| Compound | Space group | Method | Remark | Result | observed |
|---|---|---|---|---|---|
| SrN2 | No. 205 | r2SCAN | - | maximum local moment m_max 0.35 μB; magnetisation μ_0M 0.00 T; magnetic energy difference ΔE = E_other − E_FM (lowest-energy other order) -33.7 meV per magnetic atom | - |
| Mn2P | Cmcm | r2SCAN | - | maximum local moment m_max 3.31 μB; magnetisation μ_0M 0.00 T; abs(P(E_F)) 0.00 %; magnetic energy difference ΔE = E_other − E_FM (lowest-energy other order) -179 meV per magnetic atom | Mn2P (P-62m): ordered moment 0.84 μB (powder, for Mn, neutron diffraction) |
| LaBiRuO5 | No. 44 | r2SCAN+rVV10 | - | maximum local moment m_max 0.87 μB; magnetisation μ_0M 0.00 T | - |
| NaMn4N4 | No. 87 | r2SCAN | - | maximum local moment m_max 2.77 μB; magnetisation μ_0M 0.00 T; abs(P(E_F)) 0.00 %; magnetic energy difference ΔE = E_other − E_FM (lowest-energy other order) -309 meV per magnetic atom | - |
| GaRuO4 | No. 113 | r2SCAN | - | maximum local moment m_max 1.40 μB; magnetisation μ_0M 0.00 T; magnetic energy difference ΔE = E_other − E_FM (lowest-energy other order) -146 meV per magnetic atom | - |
| Ba4SnIr2O12 | No. 166 | r2SCAN | the magnetic order is undecided | maximum local moment m_max 0.99 μB; magnetisation μ_0M 0.00 T | - |
| La2FeTe4 | No. 2 | r2SCAN+rVV10 | - | maximum local moment m_max 2.80 μB; magnetisation μ_0M 0.00 T; abs(P(E_F)) 0.00 %; magnetic energy difference ΔE = E_other − E_FM (lowest-energy other order) -34 meV per magnetic atom | - |
| PdV4O9 | No. 85 | r2SCAN+U | - | maximum local moment m_max 0.71 μB; magnetisation μ_0M 0.00 T; magnetic energy difference ΔE = E_other − E_FM (lowest-energy other order) -6 meV per magnetic atom | - |
| YVSi | Pnma | r2SCAN | - | maximum local moment m_max 2.05 μB; magnetisation μ_0M 0.00 T; magnetic energy difference ΔE = E_other − E_FM (lowest-energy other order) -214 meV per magnetic atom | - |
| LiO2 | No. 166 | r2SCAN | the magnetic order is undecided | maximum local moment m_max 0.33 μB; magnetisation μ_0M 0.00 T; abs(P(E_F)) 0.00 %; magnetic energy difference ΔE = E_other − E_FM (lowest-energy other order) -2 meV per magnetic atom | - |
| LaRuF7 | P21/c | r2SCAN+rVV10 | - | maximum local moment m_max 1.13 μB; magnetisation μ_0M 0.00 T | - |
| MnFeF5 | No. 15 | r2SCAN+U | - | maximum local moment m_max 4.13 μB; magnetic energy difference ΔE = E_other − E_FM (lowest-energy other order) -83 meV per magnetic atom | - |